DFT results

cubic strontium dichloride, S on the Cl site, 1 in 16 | revPBE | calculated maximum bandgap in the neighbourhood of the Fermi energy: 4.610 eV | calculated energy separation between the highest filled and lowest empty states: 0.000 eV; vs measured: undoped SrCl2 (Fm-3m): band gap = 7.5 eV (Cl K and L2)
Cd3SeTe2 (I-4m2) | PBEsol | calculated maximum bandgap in the neighbourhood of the Fermi energy: 0.502 eV | calculated energy separation between the highest filled and lowest empty states: 0.502 eV
WHfLa2O8 (Pc), neutral La vacancy defect (site 1 of 2), 24-atom cell | PBEsol | calculated maximum bandgap in the neighbourhood of the Fermi energy: 2.068 eV | calculated energy separation between the highest filled and lowest empty states: 0.214 eV
W2SSe3 (P-6m2) | rev-vdW-DF2 | calculated maximum bandgap in the neighbourhood of the Fermi energy: 0.534 eV | calculated energy separation between the highest filled and lowest empty states: 0.534 eV
InGa2P3 (P3m1), Si on the Ga site (site 1 of 2), 1 in 8 | B3LYP (remark: doubtful) | calculated maximum bandgap in the neighbourhood of the Fermi energy: 1.056 eV | total spin magnetic moment of the cell: 0.000 μ_B | largest atomic spin magnetic moment: 0.000 μ_B
HgTe (P3221), Sb substituting for Te, under +2.25% of biaxial strain in the (0001) plane, 8.33% Sb | r2SCAN | calculated maximum bandgap in the neighbourhood of the Fermi energy: 0.629 eV | calculated energy separation between the highest filled and lowest empty states: 0.000 eV; vs measured: undoped HgTe (zincblende, F-43m): band gap = 0.0 eV (298 K, zero-gap, direct)
Cd3Se2Te (P21), S on the Se site (site 1 of 2), 1 in 8 | LAK | calculated maximum bandgap in the neighbourhood of the Fermi energy: 1.002 eV | calculated energy separation between the highest filled and lowest empty states: 1.002 eV
ordered W0.25Mo0.75S2 (Pmm2), Se on the S site (site 3 of 4), 1 in 16 | r2SCAN+D3(BJ)-ATM+SOC | calculated maximum bandgap in the neighbourhood of the Fermi energy: 0.858 eV | calculated energy separation between the highest filled and lowest empty states: 0.858 eV
PdLi2O2 (Immm), neutral O self-interstitial, 45-atom cell | PBE | calculated maximum bandgap in the neighbourhood of the Fermi energy: 0.706 eV | calculated energy separation between the highest filled and lowest empty states: 0.706 eV
Cd4SSeTe2 (P3m1) | mBJ | calculated maximum bandgap in the neighbourhood of the Fermi energy: 1.297 eV | calculated energy separation between the highest filled and lowest empty states: 1.297 eV
SnHfGe2O8 (Cmm2), neutral O vacancy defect (site 2 of 4), 24-atom cell | HSE06 | calculated maximum bandgap in the neighbourhood of the Fermi energy: 2.188 eV | calculated energy separation between the highest filled and lowest empty states: 2.188 eV
Ca2Mg4AsN3 (P1) | RPBE (remark: doubtful) | calculated maximum bandgap in the neighbourhood of the Fermi energy: 0.307 eV
OsMg2H6 (Fm-3m), Sc on the Mg site, 1 in 8 | HSE06 | calculated maximum bandgap in the neighbourhood of the Fermi energy: 4.118 eV | calculated energy separation between the highest filled and lowest empty states: 0.000 eV
thallium monoiodide (I4/mmm), neutral I vacancy defect, under +1% of biaxial strain in the (001) plane, 32-atom cell | LDA (remark: doubtful) | calculated maximum bandgap in the neighbourhood of the Fermi energy: 1.465 eV; vs measured: undoped TlI (Cmcm): band gap = 2.79 eV
GeBiSbTe4 (R3m), Se on the Te site (next to 3 Bi), 1 in 16 | HSE06@PBE | calculated maximum bandgap in the neighbourhood of the Fermi energy: 0.780 eV | calculated energy separation between the highest filled and lowest empty states: 0.780 eV; vs measured: undoped GeBiSbTe4 (trigonal, R-3m): band gap = 0.2 eV
ordered Hg0.5Zn0.5Te (R3m), neutral Te-on-Zn antisite, 28-atom cell | PBE | calculated maximum bandgap in the neighbourhood of the Fermi energy: 0.463 eV | calculated energy separation between the highest filled and lowest empty states: 0.463 eV
trigermanium tetranitride (I-43d) | LDA | calculated maximum bandgap in the neighbourhood of the Fermi energy: 1.791 eV | calculated energy separation between the highest filled and lowest empty states: 1.791 eV
Zn6S5Se (P3m1), neutral S vacancy defect (site 2 of 5), 36-atom cell | HSE06@PBE | calculated maximum bandgap in the neighbourhood of the Fermi energy: 2.517 eV | calculated energy separation between the highest filled and lowest empty states: 2.517 eV
Al2InN3 (P3m1) | WC | calculated maximum bandgap in the neighbourhood of the Fermi energy: 0.625 eV | calculated energy separation between the highest filled and lowest empty states: 0.625 eV
GeSi2N4 (P21/m), C substituting for N (site 3 of 4), 1 in 16 | PBEsol | calculated maximum bandgap in the neighbourhood of the Fermi energy: 2.563 eV | calculated energy separation between the highest filled and lowest empty states: 0.470 eV
ordered PbS0.5Se0.5 (R-3m) | PBE+rVV10L | calculated maximum bandgap in the neighbourhood of the Fermi energy: 0.205 eV | calculated energy separation between the highest filled and lowest empty states: 0.205 eV; vs measured: PbS0.5Se0.5 (alloy, Fm-3m): band gap = 0.33 eV (300 K)
AlGa2InO6 (Cm), neutral In-on-Ga antisite (6-fold site), 30-atom cell | HSE06@PBE | calculated maximum bandgap in the neighbourhood of the Fermi energy: 3.884 eV | calculated energy separation between the highest filled and lowest empty states: 3.884 eV
GaIn2N3 (P3m1), Cd on the In site (site 4 of 4), 1 in 12 | r2SCAN | calculated maximum bandgap in the neighbourhood of the Fermi energy: 0.251 eV | calculated energy separation between the highest filled and lowest empty states: 0.000 eV
MoSe2, Fe substituting for Mo in a sheet, 8.33% Fe | PBE | calculated maximum bandgap in the neighbourhood of the Fermi energy: 0.381 eV | calculated energy separation between the highest filled and lowest empty states: 0.000 eV